Simulation summary

Q: What does BEEF-vdW give for Ta2PtCu3 (R-3m)?
A: The N(E) within ~0.2 eV of EF is 1.110 states/eV per atom.

Q: What does HSE06 give for M-yttrium orthotantalate?
A: The cell parameter a is 6.966 Å, the unit-cell edge length b is 10.96 Å, the lattice parameter c is 5.048 Å, the ρ_calc is 7.564 g cm⁻³, the average distance from each atom to its closest neighbor is 1.957 Å and the β (conventional cell) is 130.5 deg.
In the lab, YTaO4 (C2/c) shows b = 10.922 Å (powder X-ray diffraction, on the paper's own axes). In the lab, YTaO4 (phase not stated) shows a density of 7.5 g/cm³ (Nb-activated phosphor).

Task: estimate the HISS result for AgO₄VZn (#82).
Answer: min. optical phonon freq. at Γ (imag. as negative) 67.21 1/cm

Task: estimate the r2SCAN result for GaHfLiPt (#216).
Answer: calculated min. direct gap 2.300 eV